DFT results

Calculations on O6P2Ra (space group P-31m) with SCAN yield a formation energy from the elements of -2.52 eV atom⁻¹.
With r2SCAN-L, we obtain for Rb4HClBr2 (space group P2/m) (remark: doubtful) a conduction-band effective mass of 0.97 m_e.
With HSE12s, we obtain for Ge2Te (space group Cmcm) (using the Si2Te cell parameters) a calculated energy band gap of 0.00 eV.
Calculations on Al4PdSc5 (space group P4/mmm) with PBEsol yield a polycrystalline shear modulus in the Voigt-Reuss-Hill approximation of 39.97 GPa, a VRH Young's modulus of 104.2 GPa, an elastic constant C11 of 106.7 GPa, an elastic constant C12 of 84.59 GPa, an elastic constant C13 of 75.47 GPa and an elastic constant C33 of 109.3 GPa.
Calculations on CoFeNi (space group P3m1) (using the RuCoNi cell parameters) with PBEsol+SOC yield a magnetic moment per atom of 1.64 Bohr magnetons per atom. As measured, unstrained Fe0.333Co0.333Ni0.333 (alloy, Fm-3m) has a saturation moment per atom of 1.702 μB (5 K, SQUID magnetometry).
Calculations on C4Cl6Ge2O4Ru (space group P2_1/c) (under an applied pressure of 4 GPa) with HSE06+D3 yield a longest O–X distance (X = first-shell neighbor) of 1.131 Å and a volumetric strain of -20.49 %.
With HSE06, we obtain for Al2Ni3PdTa2 (space group P3m1) (remark: doubtful: it includes the strain energy of another functional's geometry) a formation energy from the elements of -0.49 eV atom⁻¹.
With HSE06, we obtain for CoGa5Y (space group P4/mmm) (using the UCoGa5 cell parameters) an average DOS within approximately ±0.2 eV of the Fermi level of 0.232 states/eV per atom.